r2SCAN meta-GGA gives Sc2Ni9Zn (P4/mmm) an atomic volume of 12 Å³/atom.

r2SCAN meta-GGA gives Ta<sub>2</sub>CeBa<sub>2</sub>N<sub>6</sub> (I4/mmm, tetragonal) an atomic volume of 16 Å³/atom.

r2SCAN meta-GGA predicts that MoHf<sub>2</sub>Sb (P4/mmm, tetragonal) has an atomic volume of 20 Å³/atom.

r2SCAN+rVV10 predicts that Ac(OH)2I (P21/m) has an atomic volume of 17 Å³/atom.

r2SCAN meta-GGA gives Ga<sub>6</sub>RhY<sub>2</sub> (P-3m1, trigonal) an atomic volume of 18 Å³/atom.

r2SCAN+U predicts that TiF<sub>3</sub> (Cmmm, orthorhombic) has an atomic volume of 15 Å³/atom. Experiment gives TiF3 (R-3c) a volume of 14.53 Å³/atom (diffraction).

r2SCAN+rVV10 gives KPbYBr6 (P-31c) an atomic volume of 37 Å³/atom.

r2SCAN+U gives AgMn3O8 (C2/m) an atomic volume of 12 Å³/atom.

r2SCAN+rVV10 gives Ra4SbBr4 (C2/m) an atomic volume of 46 Å³/atom.

r2SCAN meta-GGA predicts that Mg2PdPt (I4/mmm) has an atomic volume of 16 Å³/atom.

r2SCAN meta-GGA predicts that Hg<sub>2</sub>MgY (Fm-3m, cubic) has an atomic volume of 23 Å³/atom.

r2SCAN meta-GGA gives KClF<sub>6</sub> (R-3, rhombohedral) an atomic volume of 14 Å³/atom.

r2SCAN meta-GGA predicts that NpPrLi<sub>2</sub>O<sub>2</sub>Se<sub>2</sub> (P4mm, tetragonal) has an atomic volume of 18 Å³/atom.

r2SCAN meta-GGA gives ThPuO4 (R-3m) an atomic volume of 14 Å³/atom.

r2SCAN meta-GGA gives Fe<sub>6</sub>MnP<sub>4</sub> (P-6m2, hexagonal) an atomic volume of 11 Å³/atom.

r2SCAN+rVV10 gives SnSeS (Pmn2<sub>1</sub>, orthorhombic) an atomic volume of 25 Å³/atom.

r2SCAN meta-GGA predicts that FeRuRhGe (F-43m) has an atomic volume of 13 Å³/atom.

r2SCAN+U+rVV10 predicts that VMgCsCl<sub>6</sub> (C2, monoclinic) has an atomic volume of 30 Å³/atom.

r2SCAN meta-GGA gives Ga<sub>5</sub>Co<sub>8</sub>Fe<sub>3</sub> (R-3m, rhombohedral) an atomic volume of 12 Å³/atom.

r2SCAN meta-GGA predicts that NaSn(BF4)F2 (P1) has an atomic volume of 14 Å³/atom.

r2SCAN+rVV10 predicts that ordered Ga<sub>0.5</sub>Al<sub>0.5</sub>Bi (I-42d, tetragonal) has an atomic volume of 32 Å³/atom.

r2SCAN meta-GGA gives InFe<sub>4</sub>Ti<sub>5</sub> (P4/mmm, tetragonal) an atomic volume of 15 Å³/atom.

r2SCAN+U gives CrLiCs<sub>2</sub>O<sub>4</sub> (Cc, monoclinic) an atomic volume of 19 Å³/atom.

r2SCAN meta-GGA gives ScZr2Al3 (Imma) an atomic volume of 19 Å³/atom.